hybrid DFT (HSE06) predicts that Ba2TiPbO6 (space group I4/m, No. 87) (using the Ba2ZrPbO6 cell parameters) has a theoretical band gap of 2.22 eV.

DFT (PBE) gives zinc-blende InSb (space group F-43m) (remark: without LO-TO splitting) a highest-frequency Γ mode without LO–TO splitting of 164 cm-1. As measured, it has a highest zone-centre phonon of 179.6 cm⁻¹ (zincblende, 300 K, polarized micro-Raman).

DFT (PBEsol) gives Mn2AgTe4 (space group Fd-3m, No. 227) a mass density of 6.773 g cm⁻³, a nearest-neighbor distance averaged over all atoms of 2.680 Å, a cell parameter a of 11.26 Å and a mean distance d_avg of the 6 nearest atoms from the Mn site of 2.684 Å.

rVV10 gives rhombohedral WS2 a cell parameter a of 3.216 Å, a cell parameter along the c axis of 18.66 Å, a mass density of 7.391 g cm⁻³ and a nearest-neighbor distance averaged over all atoms of 2.440 Å. When WS2 (R3m) is measured, a = 3.149, c = 18.434 Å (3R) and the density is 7.73 g/cm³ (3R).

DFT (PBEsol) gives Ti2TaWAl8 (space group Imm2, No. 44) (+0.75% [100] uniaxial strain) a V/N of 15.5 A^3/atom.

HSE06@PBE predicts that a nanosheet of Sb2SeTe2 (uniaxial Δa/a_0 = +1%, with a the shortest lattice vector) has a theoretical minimum vertical band gap of 1.157 eV.

r2SCAN+D3(BJ) predicts that CO2 (space group P6222, No. 180) has a V/N of 8.0 A^3/atom. As measured, CO2 (Pa-3) has a volume of 14.82 Å³/atom (150 K, diffraction).

DFT (LDA) gives Al4Ga2PNAs4 (space group C222, No. 21) a theoretical band gap of 0.39 eV.